First-principles data

| compound | space group | case | theory | remark | volume [Å³ per atom] | lab value |
|---|---|---|---|---|---|---|
| Ag2ZnSnS4 | I-42m | - | PBE | - | 23.5 | - |
| trigonal Bi3NiO6 | P31c | - | PBE+U | - | 16.4 | - |
| orthorhombic AgAu7 | Pmmm | - | PBE+D3(BJ)+SOC | - | 17.1 | - |
| tetragonal HfO2PbS | P4/mmm | at a pressure of 12 GPa | r2SCAN | - | 16.1 | - |
| orthorhombic HfO3Sr | Imma | - | LAK | - | 13.8 | - |
| Pb6SeTe5 | P-3m1 | -1% uniaxial strain along [11-20] | r2SCAN | - | 33.8 | - |
| Fe4Ni3 | Immm | - | SevenNet-l3i5 (machine-learned potential) | - | 11.3 | - |
| orthorhombic Mg2O5Zn3 | Imm2 | -1% [100] uniaxial strain | PBEsol | - | 11.8 | - |
| tetragonal OZn | P4/mmm | - | rev-vdW-DF2 | doubtful | 14.4 | OZn (P63mc): volume = 11.90 Å³/atom (293 K, diffraction) |
| sulvanite Cu3NbS4 | P-43m | - | PET-MAD-S 1.6 (machine-learned potential) | - | 20.8 | volume = 20.80 Å³/atom (294 K, diffraction) |
| orthorhombic MgMoO3 | Cmcm | - | MACE-MPA-0 (machine-learned potential) | doubtful: it relaxed to a cell whose proportions differ from the given one's by over 8% | 10.8 | - |
| monoclinic AlGaN2 | Cm | - | PBEsol | - | 10.9 | - |
| trigonal AsClTi | P3m1 | (0001) in-plane biaxial strain of +1% | r2SCAN+rVV10 | - | 21.8 | - |
| cubic MnZn | Pm-3m | (110) in-plane biaxial strain of +1% | PET-OMat-S (machine-learned potential) | - | 13.8 | unstrained MnZn (Pm-3m): volume = 14.47 Å³/atom (diffraction) |
| tetragonal FeO2Sr | P4/mmm | - | PET-OMat-S (machine-learned potential) | - | 14.4 | volume = 13.84 Å³/atom (diffraction) |
| Ni | - | - | PBEsol | - | 10.4 | volume = 10.94 Å³/atom (293 K, diffraction) |
| Cu2SSe | P3m1 | at 5 GPa | PET-OMat-S (machine-learned potential) | - | 17.5 | - |
| NaBH8O7 | P-1 | - | PBE+D3(BJ) | - | 8.3 | volume = 8.69 Å³/atom (diffraction) |
| trigonal Ge2Si5Sn | P3m1 | (0001) in-plane biaxial strain of +0.8% | PBEsol | - | 22.5 | - |
| hexagonal CuIr | P-6m2 | - | PBEsol | - | 13.0 | - |
| Hf3NbO8 | Amm2 | - | MACE-MPA-0 (machine-learned potential) | - | 11.2 | - |
| orthorhombic C2N3Nb3Ti2 | Amm2 | - | SevenNet-0 (machine-learned potential) | - | 10.9 | - |
| cubic Bi3Ca | Pm-3m | - | WC | - | 29.8 | - |
| trigonal B4N3P | P3m1 | - | PBE+D3(BJ) | doubtful: the cell may not be fully relaxed | 11.4 | - |
| tetragonal ClLuO | P4/nmm | - | PBE | - | 19.1 | - |
| orthorhombic As8Hf3Si3 | Imm2 | - | LDA | - | 21.0 | - |
| cubic RuSi2 | Fm-3m | - | LDA | - | 14.6 | - |
| Ge2Sb2Te5 | Cm | - | PET-OMat-S (machine-learned potential) | - | 32.3 | - |
| monoclinic Te4TiZn | P2/m | - | rVV10 | - | 29.4 | - |
| romarchite (OSn) | - | - | rev-vdW-DF2 | - | 17.9 | volume = 18.13 Å³/atom (296 K, diffraction) |
| AlSb | - | - | rSCAN | - | 29.3 | volume = 28.86 Å³/atom (diffraction) |
| LiCdAuSn | F-43m | - | PBEsol | - | 18.8 | - |